Computed values

## cubic strontium zirconate
DFT-PBEsol results
atomic volume: 14.1 Å³ per atom
lab value: SrZrO3 (Pnma): volume = 13.79 Å³/atom (diffraction)

## Ti2CN in P4/mmm, No. 123, +0.5% biaxial strain in the (100) plane
GFN1-xTB (tight binding) results
atomic volume: 9.6 Å³ per atom

## Zr3Ti2N5 in C2/m, No. 12, -1.5% biaxial strain in the (100) plane
SevenNet-0 (machine-learned potential) results
atomic volume: 11.1 Å³ per atom

## InGaN2 in P3m1, No. 156, at 6 GPa
DFT-PBEsol results
atomic volume: 12.9 Å³ per atom

## SnGe3Br8 in P-6m2, No. 187
rev-vdW-DF2 results
atomic volume: 32.8 Å³ per atom

## chalcopyrite copper indium diselenide
DFT-r2SCAN results
atomic volume: 24.6 Å³ per atom
lab value: volume = 24.26 Å³/atom (diffraction)

## alpha-MgCl2 in R-3m, +2.4% biaxial strain in the (0001) plane
MACE-MPA-0+D3(BJ) (machine-learned potential) results
atomic volume: 22.6 Å³ per atom
lab value: unstrained MgCl2 (R-3m): volume = 21.88 Å³/atom (diffraction)

## CuAu-ordered InGaP2
revPBE results
atomic volume: 24.4 Å³ per atom

## TiGeSi2O8 in P3m1, No. 156
DFT-PBEsol results
atomic volume: 19.5 Å³ per atom

## Sr2ZrRuO6 in I4/m, No. 87
MACE-MPA-0 (machine-learned potential) results
atomic volume: 13.5 Å³ per atom

## CdZn3O4 in P3m1, No. 156, +3% uniaxial strain along [0001]
PET-OMAD-S+D3(BJ) (machine-learned potential) results
atomic volume: 12.6 Å³ per atom

## Na2HfMoO6 in R3, No. 146
DFT-PBEsol results
atomic volume: 11.9 Å³ per atom

## monoclinic SrBiO3
DFT-PBEsol results
atomic volume: 15.4 Å³ per atom
lab value: volume = 15.38 Å³/atom (diffraction)

## BaPb3 in Pm-3m, No. 221
DFT-PBEsol results
atomic volume: 31.7 Å³ per atom

## Sr3HfZr2O9 in P4/mmm, No. 123
DFT-r2SCAN results
atomic volume: 14.1 Å³ per atom

## Ga2AlP3 in Cmc21, No. 36, +2.4% biaxial strain in the (100) plane
PET-OMat-S (machine-learned potential) results
atomic volume: 21.7 Å³ per atom

## Na2WTlF6 in Fm-3m, No. 225
PET-MAD-S 1.6 (machine-learned potential) results
atomic volume: 19.6 Å³ per atom

## InGa3Al2N6 in R3, No. 146, +1.5% biaxial strain in the (0001) plane
PET-OMAD-S (machine-learned potential) results
atomic volume: 11.9 Å³ per atom

## Hg4SnSe4Te in R3m, No. 160
PET-OMat-S (machine-learned potential) results
atomic volume: 26.1 Å³ per atom

## Pb4S3Se in R-3m, No. 166, -3% biaxial strain in the (0001) plane
optB88-vdW results
atomic volume: 27.4 Å³ per atom

## TiPtSi in F-43m, -2.4% biaxial strain in the (001) plane
PW91 results
atomic volume: 16.8 Å³ per atom

## MnFe3 in P4/mmm, No. 123, -1% biaxial strain in the (110) plane
SevenNet-l3i5 (machine-learned potential) results
remark: doubtful: it relaxed to a cell whose proportions differ from the given one's by over 8%
atomic volume: 11.1 Å³ per atom

## PbBe2Ge2 in P4/nmm, No. 129, +3% uniaxial strain along [100]
PET-OMAD-S (machine-learned potential) results
atomic volume: 16.8 Å³ per atom

## SrBrI in P3m1, No. 156
rev-vdW-DF2 results
atomic volume: 40.6 Å³ per atom